| crystal | symmetry | case | experiment | method | remark | result |
|---|---|---|---|---|---|---|
| Zr₃NbAg₂ | P4/mmm, no. 123 | - | - | r²SCAN | - | ρλ along the c-axis 17.73 10⁻¹⁶ Ω m² |
| TiAl3-type Pd₃In | I4/mmm, no. 139 | uniaxial strain ε = +0.75% along [110] | - | PBEsol | - | lowest optical phonon frequency at Γ (imaginary shown as negative) 138.0 cm^-1 |
| hexagonal LiO | - | under biaxial strain of +0.8% in the (0001) plane | unstrained LiO (P63/mmc): optical gap = 3.0 eV (powder, 295 K, UV/Vis diffuse reflectance) | r²SCAN | - | calculated direct band gap 2.799 eV |
| MoRu₃Al₂ | Cmmm, no. 65 | - | - | HSEsol | - | average volume per atom 13.4 A^3/atom |
| SrCuZn₂Sn | Imm2, no. 44 | lattice fixed to that of SrAuZn₂Sn | - | HSE06 | - | calculated E_g 0.00 eV |
| Ir₂Cu₂Ni | C2/m, no. 12 | - | - | PBEsol | doubtful: it relaxed to a cell whose proportions differ from the given one's by over 8% | K_0 252 GPa |
| IrIn6 | P4/mmm | at 3 GPa | - | r²SCAN | doubtful | DOS within ~0.2 eV of E_F 0.448 states/eV per atom |
| MgIn₂GeN₄ | I4̄2m, no. 121 | - | - | AM05 | - | heat of formation -0.34 eV/atom |
| WC-type ZrS | P6̄m2, no. 187 | - | - | HSE06 | - | lowest optical phonon frequency at Γ (imaginary shown as negative) 319.1 cm^-1 |
| SnPb₃S₃Se | Pmmm, no. 47 | - | - | HISS+SOC | - | average volume per atom 26.3 A^3/atom |
| Zn₂Ge | Fm3̄m, no. 225 | - | - | r²SCAN+D3(BJ) | - | average volume per atom 17.4 A^3/atom |
| Sr2N2Cl | C2/c | -3% biaxial strain in the (001) plane, other dimensions held | - | PBEsol | without LO-TO splitting | top zone-centre optical mode 1318 cm^-1 |